Simulation summary

ordered Hf₁.₅Ti₀.₅BiP (No. 156), Sb on the Bi site (next to 6 Hf), substituted fraction x = 1/8 | HSE06 | density of states within about 0.4 eV of the Fermi level 0.251 states/eV per atom
CsCl-type ScZn, Al on the Zn site, substituted fraction x = 1/16 | SCAN+rVV10 | density of states within about 0.4 eV of the Fermi level 0.719 states/eV per atom
AlCu₃ (No. 194) | AM05 | density of states within about 0.4 eV of the Fermi level 0.306 states/eV per atom
Al₂OSc₆ (No. 225), Se on the O site, substituted fraction x = 1/4 | PBEsol | density of states within about 0.4 eV of the Fermi level 0.975 states/eV per atom
V₁₅W (No. 65) | HSE06 (remark: doubtful: it relaxed to a cell whose proportions differ from the given one's by over 8%) | density of states within about 0.4 eV of the Fermi level 1.057 states/eV per atom
FrGaP (No. 71) | HSE06 | density of states within about 0.4 eV of the Fermi level 0.097 states/eV per atom
Heusler AlCo₂Ti (No. 225), W on the Al site, substituted fraction x = 1/8 | r2SCAN | density of states within about 0.4 eV of the Fermi level 0.355 states/eV per atom | spin polarisation near the Fermi level 92.99 % | net spin moment of the cell 11 μB | largest spin moment on one atom 1.046 μB
GaSb₃Zr₂ (No. 115), neutral vacancy on the Sb sublattice (9-fold site), 24 atoms per supercell | HSE06 | density of states within about 0.4 eV of the Fermi level 0.367 states/eV per atom
Hf₂LaPd₉ (No. 123), neutral Hf on the Pd site (site 3 of 4), 24 atoms per supercell | HSE06 | density of states within about 0.4 eV of the Fermi level 0.344 states/eV per atom
Pt₉Ti₂Zn (No. 123) | r2SCAN | density of states within about 0.4 eV of the Fermi level 0.498 states/eV per atom
ordered NbWS₂.₅Se₁.₅ (No. 6) | HSE06+D3(BJ) | density of states within about 0.4 eV of the Fermi level 0.351 states/eV per atom
C₃N₄Ti₇ (No. 166), B on the N site (site 2 of 2), 8.33% B-doped | PBEsol | density of states within about 0.4 eV of the Fermi level 0.303 states/eV per atom
NiPTa₄ (No. 124) | r2SCAN | density of states within about 0.4 eV of the Fermi level 0.672 states/eV per atom
Nb₃Si₂ (No. 127), Ir on the Nb site (6-fold site), 8.33% Ir-doped | HSE06 (remark: doubtful: the average over energy may be far from the value at the Fermi level itself, and can even change the other way) | density of states within about 0.4 eV of the Fermi level 0.425 states/eV per atom
AlBa₂Sn₃Zn₄ (No. 115), neutral Al on the Zn site (site 2 of 3), 30 atoms per supercell | PBEsol | density of states within about 0.4 eV of the Fermi level 0.284 states/eV per atom
vanadyl molybdate (VMoO₅) (No. 85) | PBEsol (remark: doubtful) | density of states within about 0.4 eV of the Fermi level 0.249 states/eV per atom | spin polarisation near the Fermi level 23.06 % | largest spin moment on one atom 0.541 μB; vs lab value: ordered moment 0.41 μB (for V, 2 K, neutron powder diffraction)
CuGeZr (No. 139), In on the Ge site, substituted fraction x = 1/10 | HISS | density of states within about 0.4 eV of the Fermi level 0.258 states/eV per atom
BRu₃Ta (No. 221) | HSE06 | density of states within about 0.4 eV of the Fermi level 0.203 states/eV per atom
half-Heusler BiHoPd | HSE06 | density of states within about 0.4 eV of the Fermi level 1.431 states/eV per atom | spin polarisation near the Fermi level -72.44 % | largest spin moment on one atom 3.444 μB
Al₈Ni₃ (No. 12), Cu on the Ni site (next to 12 Al), substituted fraction x = 1/9 | PBEsol | density of states within about 0.4 eV of the Fermi level 0.464 states/eV per atom
Pd6NiCu (C2/m) | WC | density of states within about 0.4 eV of the Fermi level 1.439 states/eV per atom | spin polarisation near the Fermi level -30.98 % | largest spin moment on one atom 0.946 μB
Ir₃Ru (No. 12), neutral vacancy on the Ir sublattice (site 1 of 3), 32 atoms per supercell | r2SCAN | density of states within about 0.4 eV of the Fermi level 0.921 states/eV per atom
MoPAs (C2/m), neutral Mo-on-As antisite, 36-atom cell | r2SCAN-L | density of states within about 0.4 eV of the Fermi level 0.415 states/eV per atom
GaPd₄Y₅ (No. 123), neutral vacancy on the Y sublattice (site 1 of 3), 40 atoms per supercell | PBEsol | density of states within about 0.4 eV of the Fermi level 0.610 states/eV per atom
Au5Cu7 (C2/m) | r2SCAN+D3(BJ)-ATM+SOC | density of states within about 0.4 eV of the Fermi level 0.281 states/eV per atom
ordered Mg₂Hf₀.₂₅Zr₀.₇₅Pb (No. 139) | HISS | density of states within about 0.4 eV of the Fermi level 0.364 states/eV per atom | energy of mixing from Mg2HfPb and Mg2ZrPb in the P4/mmm structure -0.820 meV/atom
AgCu₃Pd₅Y₉ (No. 8), distant dopant pair | WC | density of states within about 0.4 eV of the Fermi level 0.709 states/eV per atom
CaMg₈Pd₄ (No. 12), Ag on the Pd site, substituted fraction x = 1/8 | r2SCAN | density of states within about 0.4 eV of the Fermi level 0.412 states/eV per atom
ZrNb3C4 (R-3m) | PBEsol | density of states within about 0.4 eV of the Fermi level 0.333 states/eV per atom
Co₇V (No. 187), neutral vacancy on the Co sublattice (site 1 of 3), 24 atoms per supercell | r2SCAN (remark: doubtful) | density of states within about 0.4 eV of the Fermi level 0.849 states/eV per atom | spin polarisation near the Fermi level -64.57 % | net spin moment of the cell 26.22 μB | largest spin moment on one atom 1.929 μB
Cr₈GaTa₃ (No. 156), neutral vacancy on the Cr sublattice (site 1 of 4), 36 atoms per supercell | PBEsol | density of states within about 0.4 eV of the Fermi level 0.866 states/eV per atom
Al₅Ba₂SnSr₃ (No. 187) | r2SCAN+SOC | density of states within about 0.4 eV of the Fermi level 0.327 states/eV per atom